DFT results

rhombohedral ordered SnS0.2Se0.8 (space group No. 166) by PET-OMat-S (machine-learned potential) (remark: without LO-TO splitting) -> highest-frequency Γ mode without LO–TO splitting 199 cm⁻¹
trigonal GeSi5 (space group No. 156), at 1 GPa by GFN1-xTB (tight binding) (remark: without LO-TO splitting) -> highest-frequency Γ mode without LO–TO splitting 455 cm⁻¹
tetragonal TaVS5 (space group No. 107) by MACE-MPA-0 (machine-learned potential) (remark: without LO-TO splitting) -> highest-frequency Γ mode without LO–TO splitting 446 cm⁻¹
AlP, 2D sheet by PET-OMat-S (machine-learned potential) (remark: without LO-TO splitting) -> highest-frequency Γ mode without LO–TO splitting 529 cm⁻¹
tetragonal PdSi (space group No. 129) by PBE (remark: without LO-TO splitting) -> highest-frequency Γ mode without LO–TO splitting 342 cm⁻¹
cubic Pt3Hg (space group No. 221), +1.6% biaxial strain in the (111) plane by PET-OMAD-S (machine-learned potential) (remark: without LO-TO splitting) -> highest-frequency Γ mode without LO–TO splitting 173 cm⁻¹
tetragonal YNbO4 (space group No. 115) by PBEsol (remark: without LO-TO splitting) -> highest-frequency Γ mode without LO–TO splitting 647 cm⁻¹ [lab value: YNbO4 (M fergusonite (monoclinic), C2/c): highest zone-centre phonon 815 cm⁻¹ (powder, Raman-active modes only, Raman spectroscopy)]
orthorhombic InGaNSb (space group No. 25) by PBE (remark: without LO-TO splitting) -> highest-frequency Γ mode without LO–TO splitting 506 cm⁻¹
orthorhombic W5Nb (space group No. 65) by MACE-MPA-0 (machine-learned potential) (remark: without LO-TO splitting) -> highest-frequency Γ mode without LO–TO splitting 220 cm⁻¹
tetragonal CoSn2 (space group No. 140), -1.5% biaxial strain in the (001) plane by PET-OMat-S (machine-learned potential) (remark: without LO-TO splitting) -> highest-frequency Γ mode without LO–TO splitting 219 cm⁻¹
cubic VPtSi (space group No. 216), on the lattice of VRuSi by PBEsol (remark: without LO-TO splitting) -> highest-frequency Γ mode without LO–TO splitting 324 cm⁻¹
cubic TiPt (space group No. 221), on the lattice of TiFe by PBE (remark: without LO-TO splitting) -> highest-frequency Γ mode without LO–TO splitting 263 cm⁻¹
hexagonal ordered Hf0.5Zr0.5NiAl (space group No. 189) by PET-OMat-S (machine-learned potential) (remark: without LO-TO splitting) -> highest-frequency Γ mode without LO–TO splitting 354 cm⁻¹
low quartz (SiO2), +2% biaxial strain in the (0001) plane by PBE (remark: without LO-TO splitting) -> highest-frequency Γ mode without LO–TO splitting 1142 cm⁻¹ [lab value: unstrained SiO2 (P3221): highest zone-centre phonon 1157 cm⁻¹ (1.5 K, infrared reflectivity fit)]
hexagonal WP (space group No. 187) by PET-OMat-S (machine-learned potential) (remark: without LO-TO splitting) -> highest-frequency Γ mode without LO–TO splitting 390 cm⁻¹
ZB GaAs, +2% uniaxial strain along [111], other dimensions held by vdW-DF-cx (remark: without LO-TO splitting) -> highest-frequency Γ mode without LO–TO splitting 254 cm⁻¹ [lab value: unstrained GaAs (F-43m): highest zone-centre phonon 269.1 cm⁻¹ (polycrystal, 295 K, micro-Raman)]
trigonal TaW2MoSe8 (space group No. 156) by GFN1-xTB (tight binding) (remark: without LO-TO splitting) -> highest-frequency Γ mode without LO–TO splitting 305 cm⁻¹
orthorhombic BaPbZr2O6 (space group No. 25) by PBEsol (remark: without LO-TO splitting) -> highest-frequency Γ mode without LO–TO splitting 709 cm⁻¹
trigonal GaAlNP (space group No. 156), +3% uniaxial strain along [0001], other dimensions held by PBEsol (remark: without LO-TO splitting) -> highest-frequency Γ mode without LO–TO splitting 510 cm⁻¹
tetragonal ordered Hf0.5Ti0.5N (space group No. 123), +1.6% uniaxial strain along [110] by PBEsol (remark: without LO-TO splitting) -> highest-frequency Γ mode without LO–TO splitting 585 cm⁻¹
Sb2SeTe2, 2D sheet, -0.5% uniaxial strain along a shortest lattice vector by PBEsol (remark: without LO-TO splitting) -> highest-frequency Γ mode without LO–TO splitting 187 cm⁻¹
cubic Sr2TiGeO6 (space group No. 225) by PBEsol (remark: without LO-TO splitting) -> highest-frequency Γ mode without LO–TO splitting 810 cm⁻¹
hexagonal MoTiN2 (space group No. 187) by PBE (remark: without LO-TO splitting) -> highest-frequency Γ mode without LO–TO splitting 585 cm⁻¹
cubic ordered Zr0.75Ti0.25Se2 (space group No. 215) by MACE-MPA-0 (machine-learned potential) (remark: without LO-TO splitting) -> highest-frequency Γ mode without LO–TO splitting 238 cm⁻¹